Calculated properties

formula  symmetry  theory  remark  result  lab value
F1 H1 In1 N1 O4  C2/m, monoclinic  HSE06+D3  -  computed least direct gap 5.18 eV; computed band gap with spin-orbit coupling 5.18 eV; density 3.23 g/cm³; energy above competing phases 20 meV/atom  -
PrLuO3  Pnma  DFT-HSE06  4f levels left out  computed least direct gap 6.22 eV  -
Bi1 Li1 Sr4 Te3  Pnma, orthorhombic  DFT-HSE06  -  computed least direct gap 1.85 eV; computed band gap with spin-orbit coupling 1.38 eV  -
Ba5 Hf1 In3 O18 Ta3  P-1, triclinic  DFT-r2SCAN  -  computed least direct gap 3.24 eV  -
cesium tetrathiotungstate (Cs2WS4)  Pnma, orthorhombic  HSE06+D3  -  computed least direct gap 3.01 eV; computed band gap with spin-orbit coupling 3.01 eV; density 4.30 g/cm³; energy above competing phases -50 meV/atom  -
B2 O11 Sn4  P2/c, monoclinic  DFT-HSE06  -  computed least direct gap 3.41 eV; computed band gap with spin-orbit coupling 3.29 eV  -
lead hafnate (PbHfO3)  Pnma, orthorhombic  DFT-HSE06  -  computed least direct gap 3.38 eV  PbHfO3 (perovskite, Pbam): band gap = 3.4 eV (optical measurement)
AsPSe3  P21/c  r2SCAN+D4  -  computed least direct gap 2.01 eV  -
Ag3 Pr3 Sb4  I-43d, cubic  DFT-HSE06  4f levels left out  computed least direct gap 0.92 eV; computed band gap with spin-orbit coupling 0.63 eV  -
potassium metagallate (KGaO2)  Pbca, orthorhombic  DFT-HSE06  -  computed least direct gap 4.95 eV; density 3.83 g/cm³; energy above competing phases -132 meV/atom  density = 3.78 g/cm³
CeCmO4  I41/amd, tetragonal  DFT-HSE06  -  computed least direct gap 1.51 eV  -
ordered inverse spinel Mg2MnO4  -  r2SCANh  -  computed least direct gap 4.04 eV; density 3.93 g/cm³; energy above competing phases -11 meV/atom  Mg2MnO4 (Fd-3m): density = 3630 kg/m³
lutetium pyrosilicate (Lu2Si2O7)  Fd-3m, cubic  DFT-HSE06  -  computed least direct gap 7.16 eV  Lu2Si2O7 (C2/m): optical gap = 7.15 eV (10 K, exciton peak in synchrotron VUV luminescence excitation)
Os1 P4 Ru1  P2/m, monoclinic  DFT-HSE06  -  computed least direct gap 1.82 eV; computed band gap with spin-orbit coupling 1.19 eV  -
aluminum arsenate (AlAsO4)  C2221, orthorhombic  DFT-HSE06  -  computed least direct gap 6.23 eV  -
Rb2 S4 Se1  C2, monoclinic  HSE06+D3  -  computed least direct gap 2.42 eV; computed band gap with spin-orbit coupling 2.40 eV; density 2.93 g/cm³; energy above competing phases 84 meV/atom  -
Ba4 K1 Sb3  Pnma, orthorhombic  r2SCAN+rVV10  -  computed least direct gap 0.65 eV  -
O1 Se3 Te1  P1, triclinic  DFT-HSE06  -  computed least direct gap 2.13 eV  -
Mn4(OH)9F7·H2O  P1  DFT-HSE06  -  computed least direct gap 2.82 eV  -
Te4 Th1  P4/mcc, tetragonal  DFT-HSE06  -  computed least direct gap 0.83 eV; computed band gap with spin-orbit coupling 0.14 eV  -
RaH2  Fm-3m  DFT-HSE06  -  computed least direct gap 2.83 eV  -
CsCaYTe3  P21/m  DFT-HSE06  -  computed least direct gap 1.99 eV; computed band gap with spin-orbit coupling 1.72 eV  -
molybdenum trioxide (MoO3)  P212121, orthorhombic  DFT-HSE06  -  computed least direct gap 3.11 eV  MoO3 (orthorhombic alpha-MoO3, Pnma): smallest direct gap = 3.2 eV (nanostructure, diffuse reflectance spectroscopy)
In1 Rb1 Sb1  C2/m, monoclinic  DFT-HSE06  -  computed least direct gap 0.68 eV; computed band gap with spin-orbit coupling 0.38 eV  -